Within HSE06@PBE, the (10-10) surface of wurtzite GaN [P63mc] (13.8 Å film) is found to have an electron affinity (EA) of 3.65 eV. As measured, it has an electron affinity of 4.06 eV ((10-10) face, scanning tunnelling spectroscopy in vacuum).

AlB2-type ZrB₂ was studied in DFT-PBE, where its N(E) within ~0.4 eV of E_F equals 0.096 states/eV per atom.

Ir was studied in rSCAN, where its N(E) within ~0.4 eV of E_F equals 0.860 states/eV per atom.

A sheet of GeCr2SiSe6 was studied in DFT-PBE, where its magnetization M equals 0.60 Bohr magnetons per atom.

Within DFT-r2SCAN, NaTi₂O₄ [Fd3̄m] is found to have a N(E) within ~0.4 eV of E_F of 0.321 states/eV per atom.

Within DFT-PBEsol, Ga2LuInO6 [R3] (remark: doubtful: the cell and its end members may not have kept one structure) is found to have a formation energy referenced to the R3 phases of GaLuO₃ and GaInO₃ of 6.794 meV per atom.

Au₂Cu₃Al₅ [C2/m] was studied in SevenNet-0 (machine-learned potential), where its bulk modulus B equals 119 GPa.

Within DFT-r2SCAN, Pd_Se[0] in PdSeS [P2₁/c] (24-atom supercell, referenced to the pure elements) (remark: doubtful: it includes the strain energy of another functional's geometry) is found to have an E_form of 1.49 eV.